DFT results

Q: What does r2SCAN give for Sb_Zr in pyrochlore-type lanthanum zirconium oxide (1 in 8)?
A: The computed largest energy gap near the Fermi level is 3.058 eV and the computed gap between the highest occupied and lowest unoccupied levels is 0.352 eV.

Task: estimate the r2SCAN result for neutral v_O in a sheet of ZrP2O6F2 (33-atom cell).
Answer: computed largest energy gap near the Fermi level 4.042 eV and computed gap between the highest occupied and lowest unoccupied levels 4.042 eV

Q: What does HSE06 give for Cd_Al (5-fold site) in andalusite (Al2SiO5) (1 in 8)?
A: The computed largest energy gap near the Fermi level is 4.786 eV, the computed gap between the highest occupied and lowest unoccupied levels is 1.204 eV, the total spin moment m_s of the cell is 1 μ_B and the max. atomic spin moment m_s is 0.248 μ_B.
In experiments on undoped Al2SiO5 (andalusite, Pnnm), the band gap is 9.2 eV (300 K, normal-incidence specular reflectance).

Task: estimate the HSE12 result for sinoite (disilicon dinitride oxide).
Answer: computed largest energy gap near the Fermi level 7.065 eV and computed gap between the highest occupied and lowest unoccupied levels 7.065 eV

Q: What does HSE06+D3(BJ) give for N substituting for S (site 2 of 4) in Zr2TiSnS8 in P2/m (1 in 16)?
A: The computed largest energy gap near the Fermi level is 0.406 eV and the computed gap between the highest occupied and lowest unoccupied levels is 0.000 eV.

Task: estimate the PBEsol result for InGa6P7 in #1.
Answer: computed largest energy gap near the Fermi level 1.527 eV and computed gap between the highest occupied and lowest unoccupied levels 1.527 eV

Q: What does r2SCAN give for Br substituting for Cl in K4MnCl6 in Im-3m (1 in 18)?
A: The computed largest energy gap near the Fermi level is 3.434 eV and the computed gap between the highest occupied and lowest unoccupied levels is 3.434 eV.

Q: What does PBE0+SOC give for Mg15CdGe8O32 in #166?
A: The computed largest energy gap near the Fermi level is 5.420 eV and the computed gap between the highest occupied and lowest unoccupied levels is 5.420 eV.

Q: What does PBEsol give for neutral v_Se in germanium(IV) selenide in #122 (30-atom cell)?
A: The computed largest energy gap near the Fermi level is 1.073 eV and the computed gap between the highest occupied and lowest unoccupied levels is 1.073 eV.
Measurements on undoped GeSe2 (amorphous) find an optical gap of 2.18 eV (298 K, Tauc gap).

Q: What does HSE06 give for Lu_Sn in scrutinyite-type tin(IV) oxide (1 in 8)?
A: The computed largest energy gap near the Fermi level is 2.749 eV, the computed gap between the highest occupied and lowest unoccupied levels is 0.000 eV, the total spin moment m_s of the cell is 1 μ_B and the max. atomic spin moment m_s is 0.249 μ_B.
Experimentally, SnO2 (Pbcn) has a band gap of 3.74 eV (film, optical transmission).

Task: estimate the r2SCAN result for O_N (site 3 of 4) in Y3Sc3In2N8 in #166 (1 in 24).
Answer: computed largest energy gap near the Fermi level 0.904 eV and computed gap between the highest occupied and lowest unoccupied levels 0.000 eV

Task: estimate the evGW0@r²SCAN result for Tl_In (site 3 of 3) in In3Ga3Se5Te in #156 (1 in 9).
Answer: computed largest energy gap near the Fermi level 1.339 eV and computed gap between the highest occupied and lowest unoccupied levels 1.339 eV

Task: estimate the r2SCAN result for P_O (next to 3 Sn) in Mn2Sn3O8 in #12 (1 in 16).
Answer: computed largest energy gap near the Fermi level 0.254 eV and computed gap between the highest occupied and lowest unoccupied levels 0.236 eV

Task: estimate the HISS result for neutral v_Zn (site 3 of 3) in Mg3CdZn3O7 in #8 (28-atom cell) (remark: doubtful).
Answer: computed largest energy gap near the Fermi level 1.797 eV

Task: estimate the DD-r²SCANH result for Ge substituting for Sn in Sn2TiO4 in P42/mbc (1 in 8).
Answer: computed largest energy gap near the Fermi level 2.171 eV and computed gap between the highest occupied and lowest unoccupied levels 2.171 eV
Experimentally, undoped Sn2TiO4 (P42/mbc) has a band gap of 1.5 eV (powder, surface photovoltage spectroscopy).

Q: What does Hartree-Fock+SOC give for Ba2ZnTe2F2 in #115?
A: The computed largest energy gap near the Fermi level is 7.779 eV and the computed gap between the highest occupied and lowest unoccupied levels is 7.779 eV.